chalcopyrite InAgSe2 in I-42d, #122 by BLYP → volume 30.9 Å³/atom; vs expt.: volume = 27.27 Å³/atom (diffraction)
SnCdTl2Se4 in I-42m, #121 by OFR2 → volume 27.5 Å³/atom
NdTe2 in P4/nmm by B3LYP → volume 32.5 Å³/atom; vs expt.: volume = 29.30 Å³/atom (diffraction)
α-Al2O3 by rVV10 → volume 8.8 Å³/atom; vs expt.: volume = 8.49 Å³/atom (298 K, diffraction)